TPSS gives BiFeO₃ [#161] (remark: not the ground state) a net magnetic moment μ of 0.65 Bohr magnetons per atom. Experimentally, BiFeO3 (perovskite) has a saturation moment per atom of 0.01 μB (in a saturating field, 5 K, weak ferromagnetism of canted antiferromagnet, epitaxial film, SQUID magnetometry). DFT-r2SCAN gives FeVN₂ [#115] a net magnetic moment μ of 0.77 Bohr magnetons per atom. DFT-PBE gives Co₈Zr₆Be₁₅ [#225] a net magnetic moment μ of 0.00 Bohr magnetons per atom. DFT-PBE predicts that CrVO4-type VFeO₄ (remark: not the ground state) has a net magnetic moment μ of 0.83 Bohr magnetons per atom. r2SCAN+rVV10 predicts that Li2FeO3 [Cmc21] has a net magnetic moment μ of 0.00 Bohr magnetons per atom. DFT-PBEsol predicts that FeNiP2S6 [C2] has a net magnetic moment μ of 0.20 Bohr magnetons per atom. DFT-r2SCAN predicts that NiTlSbO4 [R-3] has a net magnetic moment μ of 0.00 Bohr magnetons per atom. DFT-PBEsol predicts that FeMnLi₂O₄ [#3] (-1.5% biaxial strain parallel to (001), zero out-of-plane strain) has a net magnetic moment μ of 0.00 Bohr magnetons per atom. DFT-PBEsol gives Pt₃Pd₃CoMn [#115] a net magnetic moment μ of 0.92 Bohr magnetons per atom. DFT-PBE gives Al₄ZnNiMn₂ [#47] (-4.5% biaxial strain parallel to (001), zero out-of-plane strain) a net magnetic moment μ of 0.53 Bohr magnetons per atom. TPSS gives VF₂ [#136] a net magnetic moment μ of 1.00 Bohr magnetons per atom. DFT-PBEsol predicts that Al₃Mn₂Y [#191] has a net magnetic moment μ of 0.84 Bohr magnetons per atom. DFT (LDA) gives PdNi [R-3m] (-2% biaxial strain in the (0001) plane) a net magnetic moment μ of 0.47 Bohr magnetons per atom. BLYP predicts that VTi₂HfO₈ [#6] has a net magnetic moment μ of 0.08 Bohr magnetons per atom. DFT-r2SCAN gives Ni2PbSb3O8 [Ama2] a net magnetic moment μ of 0.00 Bohr magnetons per atom. DFT-PBEsol gives TaV3O8 [Cmmm] (+0.8% biaxial strain in the (100) plane) a net magnetic moment μ of 0.33 Bohr magnetons per atom. RPBE+U predicts that Gd₃LaO₆ [#156] has a net magnetic moment μ of 2.10 Bohr magnetons per atom. DFT-r2SCAN predicts that Ru₂PbCaO₆ [#121] (at the lattice parameters of SrPbRu₂O₆) has a net magnetic moment μ of 0.40 Bohr magnetons per atom. vdW-DF-C09 gives NiAgFe₆ [#187] a net magnetic moment μ of 1.34 Bohr magnetons per atom. DFT-PBEsol predicts that CuInSn2O6 [Amm2] has a net magnetic moment μ of 0.02 Bohr magnetons per atom. DFT-PBE gives CoRu2NiSi4 [Pm] a net magnetic moment μ of 0.04 Bohr magnetons per atom. TPSS predicts that Al₅NiCo₄ [#83] ((001)-plane biaxial strain: -1.2%) has a net magnetic moment μ of 0.14 Bohr magnetons per atom. DFT-PBE gives CrHfN₂ [#156] (at the lattice parameters of HfWN₂) a net magnetic moment μ of 0.65 Bohr magnetons per atom. DFT-PBEsol predicts that TaCrS₄ [#65] (at the lattice parameters of CrTaSe₄) has a net magnetic moment μ of 0.47 Bohr magnetons per atom. PBE+U gives Fe₂Mg₂OF₆ [#227] a net magnetic moment μ of 0.00 Bohr magnetons per atom. DFT-PBEsol gives NiFe [C2/m] (+1.5% biaxial strain in the (100) plane) a net magnetic moment μ of 1.65 Bohr magnetons per atom. Experimentally, unstrained NiFe (alloy, Fm-3m) has a saturation moment per atom of 1.64 μB (magnetic induction). LDA+U predicts that VHf₂WO₈ [#6] (at the lattice parameters of WTi₂VO₈) has a net magnetic moment μ of 0.17 Bohr magnetons per atom. DFT-PBE predicts that PdPtFe₂ [#123] (ferromagnetic (110) planes stacked antiferromagnetically) has a net magnetic moment μ of 0.00 Bohr magnetons per atom. DFT-PBE predicts that Cr2O3 [R-3c] (-0.5% biaxial strain in the (11-20) plane) has a net magnetic moment μ of 0.00 Bohr magnetons per atom. DFT-PBE predicts that HgIr₄Mn₂Ge [#166] ((0001)-plane biaxial strain: -1.5%) has a net magnetic moment μ of 1.01 Bohr magnetons per atom. DFT-PBEsol gives NiMnCoRu [#47] a net magnetic moment μ of 0.50 Bohr magnetons per atom. DFT-PBEsol gives mu-Co₇Nb₆ ((0001)-plane biaxial strain: +3%) a net magnetic moment μ of 0.13 Bohr magnetons per atom.